* Cr2FePt9 (P4/mmm): HSE06 magnetization M 1.11 μ_B/atom
* U₂PN₂ (I4/mmm): BEEF-vdW magnetization M 0.60 μ_B/atom
* GaAlZnCu₄Mn (P4/mmm): TM magnetization M 0.42 μ_B/atom
* AuUSb₂ (P4/nmm): HSEsol magnetization M 0.00 μ_B/atom; vs experimental value: saturation moment per atom 0.2 μB (1.9 K, spontaneous magnetization)
* Cr6CSe2 (C2/m), on the lattice of Ti6CSe2: PBEsol (remark: doubtful) magnetization M 0.68 μ_B/atom
* Ni₄PtPd₂Mn (P4/mmm): OFR2 magnetization M 0.91 μ_B/atom
* CoCsS₂ (Immm): PBEsol magnetization M 0.14 μ_B/atom
* L12 Pt₃Fe: rSCAN (remark: not the ground state) magnetization M 1.19 μ_B/atom; vs experimental value: Pt3Fe (disordered fcc, Fm-3m): saturation moment per atom 1 μB (disordered by cold working, low temperature)
* MnNb₂Se₄ (C2/m), spins alternating (110) planes: r2SCAN magnetization M 0.00 μ_B/atom
* Mo₄TaCo (Cmmm), on the lattice of TiTaMo4: AM05 magnetization M 0.32 μ_B/atom
* ReFe₃Gd₄Si₄ (I-42m): PBEsol magnetization M 2.48 μ_B/atom
* C₄H₁₂CuN₂O₄ (P2₁/c): PBEsol+D3(BJ) magnetization M 0.04 μ_B/atom